Computed values

DFT (PBE) predicts that sodium niobium oxide (NaNbO₃) (Amm2) (-3% uniaxial strain along [010]) has an atomic volume of 12.6 Å^3/atom. Measurements on unstrained NaNbO3 (Pbcm) find a volume of 11.88 Å³/atom (diffraction).